Simulation summary

| crystal | space group | case | theory | remark | result | observed |
|---|---|---|---|---|---|---|
| orthorhombic barium titanate | - | - | vdW-DF-C09 | - | atomic volume 13 Å³ per atom | volume 12.85 Å³/atom (diffraction) |
| tetragonal Sr₂Pd₃ZnGa₄ | P-4m2 | same cell size and shape as Sr₂Au₃ZnGa₄ | AM05 | - | near-Fermi-level density of states (DOS, window half-width ≈ 0.2 eV) 0.550 states/eV per atom | - |
| Cu2AlBS4 | P1 | - | SevenNet-0 (machine-learned potential) | - | atomic volume 16 Å³ per atom | - |
| monoclinic C₆H₈N₂O₂ | P2₁/c | at a pressure of 8 GPa | r2SCAN+D3(BJ) | - | volumetric change -20.86 % | - |
| orthorhombic Hf₃NbCN₃ | Amm2 | - | LDA | - | near-Fermi-level density of states (DOS, window half-width ≈ 0.2 eV) 0.300 states/eV per atom | - |
| cubic CSe₂ (carbon diselenide) | Pa-3 | at a pressure of 1 GPa | PBEsol+D3(BJ) | doubtful: it includes the strain energy of another functional's geometry | enthalpy difference with respect to the R-3c structure 3.640 meV atom⁻¹ | - |
| trigonal Ti₂Si₂MoC₅ | P3m1 | 12% unlike-species pairs, P3m1 ordering | BLYP | - | near-Fermi-level density of states (DOS, window half-width ≈ 0.4 eV) 0.334 states/eV per atom | - |
| trigonal Pt₃AgCu₄In₄ | P3m1 | - | GGA-PBEsol | - | atomic volume 16 Å³ per atom | - |
| rhombohedral CdIn₂SiO₆ | R-3 | - | HSE | - | cell parameter a 5.439 Å; c-axis length 13.32 Å; theoretical density 6.801 g/cm3; mean NN distance 1.912 Å | - |
| ilmenite lithium niobate | - | uniaxial [1-100] strain of +1.5% | RS-DDH | - | calculated smallest valence-to-conduction band gap at the same k-point 6.122 eV | unstrained LiNbO3 (R3c): smallest direct gap 4.3 eV (single crystal, 298 K, direct transition) |
| tetragonal Sr₂Pt₄Si₃ | I-4m2 | - | LAK | doubtful: the k-mesh, or the interpolation on it, may be too coarse | reflectance at 589 nm 47.54 %; RI at 589 nm 2.287; imaginary part of the refractive index at 589 nm 2.576 | - |
| tetragonal MgSc₂Ni | P4/mmm | - | GGA-PBEsol | - | lowest optical phonon frequency at Γ (imaginary shown as negative) 136.9 1/cm | - |